PbSb$_2$Te$_4$ [R-3m, no. 166] by r2SCAN+rVV10 -> V/N 33 Å³/atom
kappa-Na$_2$O$_5$Si$_2$ by r2SCAN meta-GGA -> V/N 13 Å³/atom; vs measured: volume 13.07 Å³/atom (diffraction)
Mg$_2$O$_3$Zn [P-3m1, no. 164] by r2SCANh -> V/N 9 Å³/atom
HfNi12Ga3 [Im-3m] by r2SCAN meta-GGA -> V/N 11 Å³/atom